Calculated properties

At the r²SCAN+rVV10 level, Li2PdS2 (Immm) shows a volume of 18.1 Å³ per atom.

At the GGA-PBEsol level, ZrBeGa (P-6m2) shows a volume of 15.0 Å³ per atom.

At the r²SCAN level, Er2PdGe6 (Amm2) shows a volume of 19.5 Å³ per atom.

At the r²SCAN level, Ti6CuAl (Pm-3) shows a volume of 16.0 Å³ per atom.

According to r²SCAN+D4, copper germanium telluride (Imm2) has a volume of 26.4 Å³ per atom.

According to HSE, CsNaSiF6 (F-43m) has a volume of 16.7 Å³ per atom.

According to r²SCAN+D4, CdCl2-type cadmium dibromide has a volume of 29.3 Å³ per atom.

According to r²SCAN+rVV10, Cs4Te2Cl3 (I4/mmm) has a volume of 37.7 Å³ per atom.

Measurements on SnSe (Fm-3m) find a volume of 27.27 Å³/atom (diffraction). At the r²SCAN+rVV10 level, stannous selenide (Cmc21) shows a volume of 27.2 Å³ per atom.

According to r²SCAN+rVV10, Ra2ZnN2 (I4/mmm) has a volume of 24.0 Å³ per atom.

According to r²SCAN, TbNi2Sb2 (P4/nmm) has a volume of 19.2 Å³ per atom.

At the r²SCAN+rVV10 level, CaCdPCl (P-3m1) shows a volume of 24.3 Å³ per atom.

According to r²SCAN, DyMoO4 (I41/a) has a volume of 12.4 Å³ per atom.

According to GGA-PBEsol, ZrTi4C2N3 (R-3m) has a volume of 10.1 Å³ per atom.

As measured, ScVO4 (I41/amd) has a volume of 11.79 Å³/atom (296 K, diffraction). At the r²SCAN level, zircon scandium orthovanadate shows a volume of 11.7 Å³ per atom.

According to r²SCAN+rVV10, Cd2ZnTe3 (Cmc21) has a volume of 32.3 Å³ per atom.